Compound & Space group & System & Functional & Remark & Result & lab value \\
\hline
TiCoAg2Al2 & Amm2 & - & PET-OMat-S (machine-learned potential) & doubtful: it relaxed to a cell whose proportions differ from the given one's by over 8% & bulk modulus 113 GPa & - \\
beta-silicon nitride & - & +1% strain applied along the [11-20] axis & GFN1-xTB (tight binding) & - & volume 11.4 Å³/atom & unstrained Si3N4 (P63/m): volume = 10.39 Å³/atom (200 K, diffraction) \\
B2 TiRu & Pm-3m & +3% uniaxial strain along [001], other dimensions held & DFT-PBE & - & lowest optical phonon at the zone centre (negative if imaginary) 201.1 cm⁻¹ & - \\
S5SeTaW2 & - & sheet & rSCAN & doubtful & work function 5.76 eV & - \\
ZrSe2 (zirconium diselenide) & - & sheet & DFT-HSE06 & - & electron affinity 4.95 eV & - \\
Al5NiTa2Ti2 & P4mm & - & DFT-PBEsol & - & calculated band gap 0.00 eV & - \\
GaGeLaPt2 & Pmm2 & - & MS2 & doubtful: it includes the strain energy of another functional's geometry & formation energy -1.02 eV/atom & - \\
Mo4S6SeTe & Pm & - & GFN1-xTB (tight binding) & doubtful: it relaxed to a cell whose proportions differ from the given one's by over 8% & mean electron effective mass 0.85 m_e & - \\